Simulation summary

With MS-B86bl, we obtain for Co3NiAl4 in Im-3m (remark: doubtful) an enthalpy of formation of -0.65 eV atom⁻¹.
With GGA-PBEsol, we obtain for BaAt2 in P-3m1 (remark: doubtful: it includes the strain energy of another functional's geometry) an enthalpy of formation of -1.68 eV atom⁻¹.
Calculations on ZrNbSi2P2 in P4mm with M06-SX yield a calculated electronic band gap of 0.00 eV.
With GGA-PBEsol, we obtain for Nb3Si5C8 in P3m1 (+2.4% [1-100] uniaxial strain, lateral dimensions fixed) a D(E) averaged from about 0.4 eV below to about 0.4 eV above EF of 0.346 states/eV per atom, an E_strained − E_unstrained of 7.401 meV atom⁻¹ and an axial stress under uniaxial loading (tensile positive) of 9.017 GPa.
Calculations on MnTiCl6 in R-3 with LDA yield a maximum site-projected spin moment of 4.255 μB.
With WC, we obtain for TiRhPdGa in F-43m (remark: doubtful: it includes the strain energy of another functional's geometry) an enthalpy of formation of -0.74 eV atom⁻¹.
Calculations on C10H6S2 in P-1 (external pressure of 1.5 GPa) with rVV10 (remark: doubtful) yield a hole effective mass mh* harmonically averaged over directions of 2.528 m0.
With SevenNet-0 (machine-learned potential), we obtain for Pb5Mg2Se2Te5 in R3m (+1.5% biaxial strain in the (0001) plane, other dimensions held) an E_strained − E_unstrained of 3.697 meV atom⁻¹ and an average in-plane stress (σxx + σyy)/2 (tensile > 0) of 1.229 GPa.
With MACE-MPA-0 (machine-learned potential), we obtain for InAl5As3P3 in P3m1 a volume per atom of 22.8 Å3/atom.
With r²SCAN, we obtain for Ni3AgSn2Sb in Cm (+3% biaxial strain parallel to (100)) a volume per atom of 17.7 Å3/atom.
With GGA-PBEsol, we obtain for BaCeCo2O6 in P4/mmm (at 4 GPa) a length of lattice vector a of 3.753 Å, a length of lattice vector c of 7.554 Å, a crystal density of 7.665 g/cm3, an average nearest-neighbor distance of 2.027 Å, a shortest O–neighbor distance in the first coordination shell of 1.888 Å and a first-shell O bond distance (max.) of 1.893 Å.
Calculations on scheelite-type yttrium orthovanadate in I41/a (+2.4% biaxial strain parallel to (100)) with HSE06 yield a calculated direct gap Eg,dir of 4.438 eV, an E_strained − E_unstrained of 8.752 meV atom⁻¹ and an average in-plane stress (σxx + σyy)/2 (tensile > 0) of 4.946 GPa. When unstrained YVO4 (zircon, I41/amd) is measured, the band gap is 3.8 eV (single crystal, optical absorption and reflectance).